HISS run on tetragonal iron(III) arsenate [I4_1md] (remark: doubtful: the run may have ended in a false, metastable or unconverged electronic or spin state) finished: highest spin moment of any atom = 0.916 Bohr magnetons [expt.: FeAsO4 (P21/c): ordered moment = 4.01 μB (for Fe, 4.2 K, time-of-flight neutron powder diffraction)]
TPSSh run on cubic VTlF3 [Pm-3m] finished: highest spin moment of any atom = 2.669 Bohr magnetons
hybrid DFT (HSE06) run on monoclinic K2SrNi2S4 [C2/m] finished: highest spin moment of any atom = 1.514 Bohr magnetons
hybrid DFT (HSE06) run on trigonal KFeO6Cl [P312] finished: highest spin moment of any atom = 1.825 Bohr magnetons
DFT-PBEsol run on hexagonal HoCo3B2 [P6/mmm], under uniaxial strain of +3% in the [11-20] direction finished: highest spin moment of any atom = 3.748 Bohr magnetons, stress along the uniaxial loading direction (positive for tension) = 7.918 GPa [expt.: unstrained HoCo3B2 (phase not stated): ordered moment = 5.08 μB (for Ho, 4.5 K, neutron diffraction)]
DFT-PBEsol run on tetragonal Mn2GeS4 [I-42m], using the Mn2GeSe4 cell parameters finished: highest spin moment of any atom = 3.988 Bohr magnetons [expt.: unstrained Mn2GeS4 (orthorhombic, Pnma): ordered moment = 4.7 μB (for Mn, 4.2 K)]
hybrid DFT (HSE06) run on trigonal BaIrAsO6 [P312] finished: highest spin moment of any atom = 1.008 Bohr magnetons
LDA+U run on monoclinic BaCoS2O8 [C2/m] finished: highest spin moment of any atom = 2.736 Bohr magnetons
HISS run on tetragonal CoGa2Se4 [I-42m], (001) biaxial strain, ε = -0.75% finished: highest spin moment of any atom = 2.639 Bohr magnetons, E_strained − E_unstrained = 0.806 meV atom⁻¹, mean in-plane stress σ∥ (positive = tensile) = -0.723 GPa
PBEsol+U+SOC run on DyPtSb [F-43m] finished: highest spin moment of any atom = 4.891 Bohr magnetons, largest orbital moment magnitude on any atom = 2.252 Bohr magnetons
PBEsol+U run on rhombohedral NiPtF6 [R-3] finished: highest spin moment of any atom = 1.794 Bohr magnetons
DFT-PBEsol run on MnHgCl2 [C2/m] finished: highest spin moment of any atom = 4.393 Bohr magnetons
SCAN run on K2NaCuF6 elpasolite finished: highest spin moment of any atom = 1.214 Bohr magnetons
DFT (r2SCAN) run on trigonal BaRhSiO6 [P312] finished: highest spin moment of any atom = 1.223 Bohr magnetons
TASK run on hexagonal GdCuO2 [P6_3/mmc], (0001) biaxial strain, ε = -3% finished: highest spin moment of any atom = 6.734 Bohr magnetons
r²SCAN+rVV10 run on triclinic copper(II) metavanadate [P-1], under uniaxial strain of +0.5% in the [001] direction finished: highest spin moment of any atom = 0.677 Bohr magnetons [expt.: CuV2O6 (P-1): ordered moment = 0.72 μB (for Cu, assuming one of two possible magnetic structures, extrapolated to 0 K, by neutron diffraction, on a powder)]
hybrid DFT (HSE06) run on trigonal VInSbF6 [P3] (remark: doubtful: it relaxed to a cell whose proportions differ from the given one's by over 8%) finished: highest spin moment of any atom = 2.414 Bohr magnetons
HISS run on trigonal SrMoF6 [P312] finished: highest spin moment of any atom = 1.307 Bohr magnetons
TM run on rhombohedral manganese disulphide [R-3m] finished: highest spin moment of any atom = 2.931 Bohr magnetons [expt.: MnS2 (Pa-3): ordered moment = 5 μB (for Mn, 4.2 K)]
DFT (r2SCAN) run on rhombohedral BFO, (0001) biaxial strain, ε = -1% finished: highest spin moment of any atom = 3.872 Bohr magnetons, E_strained − E_unstrained = 2.498 meV atom⁻¹, mean in-plane stress σ∥ (positive = tensile) = -3.267 GPa [expt.: unstrained BiFeO3 (R3c): ordered moment = 3.75 μB (for Fe)]
DFT (r2SCAN) run on tetragonal Ti5Ag3 [P-4m2] (remark: doubtful) finished: highest spin moment of any atom = 1.210 Bohr magnetons
DFT (LDA) run on monoclinic OsHBr6 [C2/m], at 4 GPa finished: highest spin moment of any atom = 0.878 Bohr magnetons
DFT (LDA) run on tetragonal K2MnCl4Br2 [I4/mmm], (001) biaxial strain, ε = +2.4% finished: highest spin moment of any atom = 2.759 Bohr magnetons, E_strained − E_unstrained = 2.019 meV atom⁻¹, mean in-plane stress σ∥ (positive = tensile) = 0.521 GPa
hybrid DFT (HSE06) run on rhombohedral ZnRhF6 [R-3], (0001) biaxial strain, ε = +1.6% finished: highest spin moment of any atom = 0.796 Bohr magnetons
DFT-PBEsol run on MnWO4 [P-1] (remark: not the ground state; doubtful: two programs disagree under PBEsol) finished: highest spin moment of any atom = 4.095 Bohr magnetons [expt.: MnWO4 (P2/c): ordered moment = 4.42 μB (for Mn)]
DFT (r2SCAN) run on BeMn4Se2Te3 [Cm] (remark: not the ground state) finished: highest spin moment of any atom = 4.574 Bohr magnetons
HSE06+D3(BJ) run on hexagonal ErHAt2 [P6_3/mmc] finished: highest spin moment of any atom = 2.980 Bohr magnetons
MS-B86bl run on Ni2GeO4 [Fd-3m], at 4 GPa finished: highest spin moment of any atom = 1.651 Bohr magnetons [expt.: Ni2GeO4 (spinel, Fd-3m) at ambient pressure: ordered moment = 2.2 μB (for Ni, neutron diffraction)]
optB88-vdW+U run on orthorhombic CrAlS3 [Cmc2_1] finished: highest spin moment of any atom = 3.074 Bohr magnetons
M06-SX run on monoclinic Na2ScMnSe4 [P2/m] finished: highest spin moment of any atom = 4.329 Bohr magnetons
PBEsol+SOC run on monoclinic MgMn3STe3 [C2] finished: highest spin moment of any atom = 4.065 Bohr magnetons, largest orbital moment magnitude on any atom = 0.034 Bohr magnetons
AM05 run on cubic NiZrF6 [Fm-3m] finished: highest spin moment of any atom = 1.702 Bohr magnetons